Calculated properties

When WAs (I41md) is calculated with PET-OMAD-S (machine-learned potential), the elastic tensor component C44 is 76.16 GPa, the ν_H is 0.344, the longitudinal wave velocity of the polycrystalline aggregate is 4.804 km/s, the transverse elastic wave velocity in the polycrystal is 2.342 km/s and the θ_D from elastic constants is 311.0 K.
When InBP2 (P3m1) is calculated with PET-OMAD-S (machine-learned potential), the elastic tensor component C44 is 44.43 GPa, the ν_H is 0.284, the empirical Vickers hardness estimate is 6.790 GPa, the longitudinal wave velocity of the polycrystalline aggregate is 5.806 km/s, the transverse elastic wave velocity in the polycrystal is 3.188 km/s and the θ_D from elastic constants is 406.8 K.
When chalcopyrite GaAgTe2 is calculated with PET-OMAD-S (machine-learned potential), the elastic tensor component C44 is 23.33 GPa, the ν_H is 0.333, the longitudinal wave velocity of the polycrystalline aggregate is 3.398 km/s, the transverse elastic wave velocity in the polycrystal is 1.702 km/s and the θ_D from elastic constants is 182.9 K. Experiment gives GaAgTe2 (I-42d) a longitudinal speed of sound of 2.99 km/s and a Debye temperature of 212 K (chalcopyrite).
We ran GGA-PBEsol on B3 AlP and found that its elastic tensor component C44 is 59.79 GPa, its ν_H is 0.275, its empirical Vickers hardness estimate is 6.944 GPa, its longitudinal wave velocity of the polycrystalline aggregate is 7.933 km/s, its transverse elastic wave velocity in the polycrystal is 4.419 km/s and its θ_D from elastic constants is 535.9 K. When it is measured, the Vickers hardness is 9.4 GPa (zincblende) and the Debye temperature is 687 K (300 K).
When TaAlC2 (R-3m) is calculated with PET-MAD-S 1.6 (machine-learned potential), the elastic tensor component C44 is 137.4 GPa, the ν_H is 0.224, the longitudinal wave velocity of the polycrystalline aggregate is 7.214 km/s, the transverse elastic wave velocity in the polycrystal is 4.304 km/s and the θ_D from elastic constants is 649.1 K.
When YAg2Cd (Fm-3m) is calculated with GGA-PBEsol, the elastic tensor component C44 is 35.77 GPa, the ν_H is 0.382, the longitudinal wave velocity of the polycrystalline aggregate is 3.674 km/s, the transverse elastic wave velocity in the polycrystal is 1.608 km/s and the θ_D from elastic constants is 198.4 K.
We ran GGA-PBEsol on wurtzite ZnTe and found that its elastic tensor component C44 is 19.52 GPa, its ν_H is 0.296, its longitudinal wave velocity of the polycrystalline aggregate is 3.781 km/s, its transverse elastic wave velocity in the polycrystal is 2.034 km/s and its θ_D from elastic constants is 222.8 K. Experiment gives ZnTe (F-43m) a Poisson's ratio of 0.31, a longitudinal speed of sound of 3.8 km/s (298 K) and a Debye temperature of 223 K.
We ran SevenNet-0 (machine-learned potential) on AlRu2Ta (P4/mmm) and found that its elastic tensor component C44 is 56.30 GPa, its ν_H is 0.393, its longitudinal wave velocity of the polycrystalline aggregate is 5.310 km/s, its transverse elastic wave velocity in the polycrystal is 2.229 km/s and its θ_D from elastic constants is 306.5 K.
When NaN3 (R-3m) (initialized in the R-3m phase) is calculated with GGA-PBEsol, the elastic tensor component C44 is -0.52 GPa.
We ran MACE-MPA-0 (machine-learned potential) on NbRhCoAl (P4mm) and found that its elastic tensor component C44 is 91.83 GPa, its ν_H is 0.313, its longitudinal wave velocity of the polycrystalline aggregate is 6.162 km/s, its transverse elastic wave velocity in the polycrystal is 3.212 km/s and its θ_D from elastic constants is 444.1 K.
When TiMo3Al2C2 (P3m1) is calculated with SevenNet-l3i5 (machine-learned potential), the elastic tensor component C44 is 66.15 GPa, the ν_H is 0.323, the longitudinal wave velocity of the polycrystalline aggregate is 6.235 km/s, the transverse elastic wave velocity in the polycrystal is 3.189 km/s and the θ_D from elastic constants is 445.4 K.
We ran PET-OMAD-S (machine-learned potential) on TlCu2S2 (I4/mmm) and found that its elastic tensor component C44 is 16.50 GPa, its ν_H is 0.324, its longitudinal wave velocity of the polycrystalline aggregate is 3.204 km/s, its transverse elastic wave velocity in the polycrystal is 1.634 km/s and its θ_D from elastic constants is 206.9 K.
We ran PET-OMAD-S (machine-learned potential) on ilmenite-type ZnSiO3 (R-3) and found that its elastic tensor component C44 is 29.54 GPa and its ν_H is 0.344.
When CaRu2Ge2 (I4/mmm) is calculated with PET-OMAD-S (machine-learned potential), the elastic tensor component C44 is 48.92 GPa, the ν_H is 0.296, the longitudinal wave velocity of the polycrystalline aggregate is 4.934 km/s, the transverse elastic wave velocity in the polycrystal is 2.654 km/s and the θ_D from elastic constants is 338.6 K.
When Pd2SrP2 (I4/mmm) is calculated with PET-OMAD-S (machine-learned potential), the elastic tensor component C44 is 65.23 GPa, the ν_H is 0.296, the longitudinal wave velocity of the polycrystalline aggregate is 5.124 km/s, the transverse elastic wave velocity in the polycrystal is 2.760 km/s and the θ_D from elastic constants is 355.7 K. In experiments on it, the Debye temperature is 302 K (single crystal, calorimetric, relaxation calorimetry).
When Be (P63/mmc) (4.5 GPa) is calculated with PET-OMAD-S (machine-learned potential), the elastic tensor component C44 is 158.7 GPa, the ν_H is 0.111, the longitudinal wave velocity of the polycrystalline aggregate is 12.93 km/s, the transverse elastic wave velocity in the polycrystal is 8.554 km/s and the θ_D from elastic constants is 1420 K. When Be (P63/mmc) at ambient pressure is measured, the longitudinal speed of sound is 12900 m/s (typical value) and the transverse speed of sound is 8.88 km/s (polycrystal, 295 K). When Be (hcp, P63/mmc) at ambient pressure is measured, the Debye temperature is 1440 K (low-temperature value). When Be (hexagonal, P63/mmc) at ambient pressure is measured, the C44 is 163 GPa (single crystal, 298 K, adiabatic) and the Poisson's ratio is 0.05.
When AgRh3 (P4/mmm) is calculated with MACE-MPA-0 (machine-learned potential), the elastic tensor component C44 is 77.93 GPa, the ν_H is 0.307, the longitudinal wave velocity of the polycrystalline aggregate is 4.849 km/s, the transverse elastic wave velocity in the polycrystal is 2.561 km/s and the θ_D from elastic constants is 345.3 K.
When NiMo3 (Pm-3m) is calculated with GGA-PBEsol, the elastic tensor component C44 is 148.8 GPa, the ν_H is 0.351, the longitudinal wave velocity of the polycrystalline aggregate is 6.080 km/s, the transverse elastic wave velocity in the polycrystal is 2.910 km/s and the θ_D from elastic constants is 404.0 K.
We ran GGA-PBE on Li (Fm-3m) and found that its elastic tensor component C44 is 11.34 GPa and its ν_H is 0.321. In experiments on Li (bcc, Im-3m), the Poisson's ratio is 0.36 (298 K).
We ran MACE-MPA-0 (machine-learned potential) on WVGe4 (P4/mmm) and found that its elastic tensor component C44 is 101.9 GPa, its ν_H is 0.191, its longitudinal wave velocity of the polycrystalline aggregate is 5.362 km/s, its transverse elastic wave velocity in the polycrystal is 3.314 km/s and its θ_D from elastic constants is 439.8 K.
When ZnCdSSe (P3m1) is calculated with Stillinger-Weber (force field), the elastic tensor component C44 is 33.80 GPa, the ν_H is 0.282, the longitudinal wave velocity of the polycrystalline aggregate is 4.771 km/s, the transverse elastic wave velocity in the polycrystal is 2.628 km/s and the θ_D from elastic constants is 304.0 K.
When SnPd2Lu (Fm-3m) is calculated with GGA-PBEsol, the elastic tensor component C44 is 48.66 GPa, the ν_H is 0.389, the longitudinal wave velocity of the polycrystalline aggregate is 3.891 km/s, the transverse elastic wave velocity in the polycrystal is 1.659 km/s and the θ_D from elastic constants is 212.4 K. As measured, it has a Debye temperature of 246 K (cubic L21 Heusler, ceramic, calorimetric, relaxation calorimetry).
We ran GGA-PBEsol on antifluorite Li2Te and found that its elastic tensor component C44 is 21.23 GPa, its ν_H is 0.221, its longitudinal wave velocity of the polycrystalline aggregate is 3.866 km/s, its transverse elastic wave velocity in the polycrystal is 2.314 km/s and its θ_D from elastic constants is 270.6 K.
When Mo2CSi (P-6m2) is calculated with SevenNet-l3i5 (machine-learned potential), the elastic tensor component C44 is 78.24 GPa, the ν_H is 0.314, the longitudinal wave velocity of the polycrystalline aggregate is 6.339 km/s, the transverse elastic wave velocity in the polycrystal is 3.301 km/s and the θ_D from elastic constants is 471.0 K.
We ran PET-OMAD-S (machine-learned potential) on NaO4Re (I41/a) and found that its elastic tensor component C44 is 12.64 GPa, its ν_H is 0.302, its longitudinal wave velocity of the polycrystalline aggregate is 2.869 km/s, its transverse elastic wave velocity in the polycrystal is 1.528 km/s and its θ_D from elastic constants is 210.9 K.
When TiC (Fm-3m) (at the lattice parameters of ZrC) is calculated with GGA-PBE, the elastic tensor component C44 is 125.5 GPa, the ν_H is 0.121, the longitudinal wave velocity of the polycrystalline aggregate is 6.811 km/s, the transverse elastic wave velocity in the polycrystal is 4.473 km/s and the θ_D from elastic constants is 620.5 K. In experiments on unstrained TiC (face centered cubic, Fm-3m), the Poisson's ratio is 0.19.
When zircon-type VLaO4 is calculated with PET-OMAD-S (machine-learned potential), the elastic tensor component C44 is 20.09 GPa, the ν_H is 0.286, the longitudinal wave velocity of the polycrystalline aggregate is 4.695 km/s, the transverse elastic wave velocity in the polycrystal is 2.571 km/s and the θ_D from elastic constants is 342.6 K.
We ran GGA-PBEsol on TiCu2Al (Fm-3m) (at 4 GPa) and found that its elastic tensor component C44 is 118.4 GPa, its ν_H is 0.316, its longitudinal wave velocity of the polycrystalline aggregate is 6.302 km/s, its transverse elastic wave velocity in the polycrystal is 3.267 km/s and its θ_D from elastic constants is 464.2 K.
When Ti2VCN2 (I4mm) is calculated with PET-OMat-S (machine-learned potential), the elastic tensor component C44 is 162.7 GPa, the ν_H is 0.236, the longitudinal wave velocity of the polycrystalline aggregate is 9.601 km/s, the transverse elastic wave velocity in the polycrystal is 5.646 km/s and the θ_D from elastic constants is 879.3 K.
When CdBeSSe (P3m1) is calculated with PET-OMat-S (machine-learned potential), the elastic tensor component C44 is 23.98 GPa, the ν_H is 0.323, the longitudinal wave velocity of the polycrystalline aggregate is 4.414 km/s, the transverse elastic wave velocity in the polycrystal is 2.259 km/s and the θ_D from elastic constants is 270.9 K.
We ran GGA-PBEsol on AlCuTi (P3m1) and found that its elastic tensor component C44 is 43.33 GPa, its ν_H is 0.322, its longitudinal wave velocity of the polycrystalline aggregate is 5.770 km/s, its transverse elastic wave velocity in the polycrystal is 2.954 km/s and its θ_D from elastic constants is 404.9 K.
We ran GGA-PBEsol on K (Im-3m) (at 2 GPa) and found that its elastic tensor component C44 is 4.68 GPa and its ν_H is 0.394. In the lab, K (bcc, Im-3m) at ambient pressure shows a C44 of 1.88 GPa (single crystal, 295 K, adiabatic) and a Poisson's ratio of 0.35 (298 K, annealed).